Calculated properties

Within r2SCAN, monoclinic Ta<sub>2</sub>FeOsAl<sub>2</sub> (P2<sub>1</sub>/m, monoclinic) is found to have a bulk modulus of 216 GPa.
Within LDA, monoclinic WFeAs<sub>4</sub> (P2<sub>1</sub>/c, monoclinic) is found to have a calculated bandgap of 0.0 eV.
Within r2SCAN, the (10-12) face of hexagonal TiCuSn (P6<sub>3</sub>mc, hexagonal) (slab: large) is found to have a r²SCAN adsorption energy of H of -0.79 eV.
The (101) face of monoclinic Nb<sub>2</sub>PtTe<sub>4</sub> (C2/m, monoclinic) was studied in r2SCAN, where its surface energy σ equals 0.1 J/m^2.
Within r2SCAN, a neutral Zn vacancy in ZnHfZrN3 (R3m) is found to have a total magnetic moment change ΔM upon vacancy formation of -0.62 μ_B.
Tc2CoRu (Pmmn) was studied in r2SCAN, where its calculated bandgap equals 0.0 eV.
The (100) face of cubic TiRuTe (F-43m, cubic) was studied in r2SCAN, where its surface energy σ equals 1.6 J/m^2.
The (001) surface of TaAgAu (P4/nmm) was studied in r2SCAN, where its workfunction equals 3.4 eV.
Within r2SCAN+rVV10, tetragonal LiLu<sub>2</sub>AgTe<sub>4</sub> (P-4, tetragonal) is found to have a net spin moment of 0.0 μB per atom.
The (2-41) face of triclinic Mo<sub>4</sub>Cr<sub>4</sub>Tc<sub>4</sub>Si<sub>23</sub> (P1, triclinic) (no spin) was studied in r2SCAN (remark: may be polar), where its surface energy σ equals 2.1 J/m^2.
Within r2SCANh, cubic RaCd<sub>26</sub>S<sub>27</sub> (Fm-3m, cubic) is found to have a ΔH<sub>f</sub> of -0.8 eV per atom.
Within PBE0, monoclinic NaMn<sub>2</sub>FeO<sub>6</sub> (C2/m, monoclinic) is found to have a mean atomic volume of 12 Å3/atom.
Within HSE06, monoclinic Sb<sub>2</sub>SiO<sub>5</sub> (C2/c, monoclinic) is found to have a ΔH<sub>f</sub> of -1.8 eV per atom.
Within r2SCAN, the (100) surface of CuAl3PN5 (P21) is found to have a surface energy σ of 1.9 J/m^2.
monoclinic Zr<sub>8</sub>Co<sub>7</sub>Bi<sub>8</sub> (Pm, monoclinic) was studied in r2SCAN, where its bulk modulus equals 122 GPa.
monoclinic BiTh<sub>3</sub>N<sub>3</sub> (C2/m, monoclinic) was studied in r2SCAN, where its mean atomic volume equals 22 Å3/atom.
monoclinic Sc<sub>4</sub>Ti<sub>9</sub>C<sub>11</sub> (C2/m, monoclinic) was studied in r2SCAN, where its decomposition energy (negative if stable) equals 21 meV/atom, its E<sub>coh</sub> equals 6.78 eV per atom and its density of states at the Fermi level equals 0.23 per eV per atom.
monoclinic W<sub>24</sub>N<sub>47</sub>F (C2, monoclinic) was studied in r2SCANh, where its calculated band gap with SOC equals 0.98 eV, its calculated density equals 5.81 g/cm3 and its decomposition energy (negative if stable) equals 223 meV/atom.
orthorhombic molybdenum(VI) oxide (P2<sub>1</sub>2<sub>1</sub>2, orthorhombic) was studied in HSE06, where its calculated bandgap equals 3.0 eV. Experimentally, MoO3 (orthorhombic alpha-MoO3, Pnma) has a band gap of 3.2 eV.
tetragonal Y<sub>7</sub>ThN<sub>8</sub> (P4/mmm, tetragonal) was studied in r2SCAN, where its calculated bandgap equals 0.0 eV.
Zr4SiC2 (Cmcm) was studied in r2SCAN, where its E<sub>surf</sub> for the lowest-energy termination of the most easily formed face equals 1.95 J/m^2 and its work function Φ for the most stable facet and termination equals 3.62 eV.
Sc6Ni15Si7 (R3m) was studied in r2SCAN (remark: the magnetic order is undecided), where its largest atomic magnetic moment equals 0.03 μ_B, its magnetization equals 0.02 T, its absolute value of the spin polarization at E<sub>F</sub> equals 5 % and its ferromagnetic stabilization energy relative to the lowest competing magnetic order equals 3 meV per magnetic atom.
tetragonal LaFe<sub>4</sub>Co<sub>5</sub>Si<sub>4</sub> (I4/mcm, tetragonal) was studied in r2SCAN (remark: the magnetic order is undecided), where its largest atomic magnetic moment equals 2.48 μ_B, its magnetization equals 0.00 T, its absolute value of the spin polarization at E<sub>F</sub> equals 0.00 % and its ferromagnetic stabilization energy relative to the lowest competing magnetic order equals -8 meV per magnetic atom.
The (100) face of monoclinic ordered PtSb<sub>0.5</sub>As<sub>1.5</sub> (P2<sub>1</sub>, monoclinic) was studied in r2SCAN+rVV10, where its surface energy σ equals 1.3 J/m^2.